DFT results

NpAsS (P4/nmm), +0.5% biaxial strain in the (001) plane by LDA => DOS near EF (about ±0.2 eV) 1.924 states/eV per atom, spin polarization near the Fermi level 85.56 %, maximum atom-resolved spin moment 3.221 Bohr magnetons
Ta2Mn3Al (Cmmm) by r²SCAN (remark: doubtful: the run may have ended in a false, metastable or unconverged electronic or spin state) => DOS near EF (about ±0.2 eV) 0.657 states/eV per atom, spin polarization near the Fermi level 22.85 %, maximum atom-resolved spin moment 2.440 Bohr magnetons
antiperovskite Co4N, under 8 GPa by WC => DOS near EF (about ±0.2 eV) 1.321 states/eV per atom, spin polarization near the Fermi level -77.78 %, maximum atom-resolved spin moment 1.890 Bohr magnetons [experiment: Co4N (Pm-3m): ordered moment 1.75 μB (film, for Co, 17 K, polarised neutron reflectivity at 0.5 T)]
Sc4GaC2Pb (P-6m2) by r2SCAN-L => DOS near EF (about ±0.2 eV) 0.225 states/eV per atom
Sn4Rh3 (R-3m) by PBEsol => DOS near EF (about ±0.2 eV) 0.782 states/eV per atom
Hf5Se4 (I4/m) by HSE06 => DOS near EF (about ±0.2 eV) 0.307 states/eV per atom
IrNiZr4Ge2Si2 (Cm) by LDA => DOS near EF (about ±0.2 eV) 0.513 states/eV per atom
La2CuN3 (Immm), +2.4% biaxial strain in the (100) plane by LDA => DOS near EF (about ±0.2 eV) 0.746 states/eV per atom, maximum atom-resolved spin moment 0.000 Bohr magnetons
Ga2AuRh4Fe (P4/mmm) by r²SCAN => DOS near EF (about ±0.2 eV) 0.485 states/eV per atom, spin polarization near the Fermi level -49.73 %, maximum atom-resolved spin moment 3.398 Bohr magnetons
Ti2N2Se (P63/mmc) by LDA => DOS near EF (about ±0.2 eV) 0.114 states/eV per atom
Zr3ReAl3Si2 (P-62m), +3% uniaxial strain along [0001], other dimensions held by LDA => DOS near EF (about ±0.2 eV) 0.572 states/eV per atom
Cu3AsSe4 (I-42m), +1.5% (110) biaxial strain, out-of-plane dimension fixed by PBEsol => DOS near EF (about ±0.2 eV) 0.376 states/eV per atom, strain energy Es 3.762 meV atom⁻¹, average of the two in-plane principal stresses (tension taken as positive) 2.296 GPa
Hf2NbB4 (Immm) by MS0 => DOS near EF (about ±0.2 eV) 0.325 states/eV per atom
SrFe2Se4 (I4/m), +2.4% biaxial strain in the (001) plane by r²SCAN => DOS near EF (about ±0.2 eV) 0.478 states/eV per atom, spin polarization near the Fermi level 83.43 %, maximum atom-resolved spin moment 2.841 Bohr magnetons
rutile TaO2 (P42/mnm) by HSE06 => DOS near EF (about ±0.2 eV) 0.255 states/eV per atom
In4Ni5Mn (P4/mmm) by PBEsol+SOC => DOS near EF (about ±0.2 eV) 0.532 states/eV per atom, maximum atom-resolved spin moment 3.395 Bohr magnetons, maximum magnitude of the site-projected orbital moment 0.020 Bohr magnetons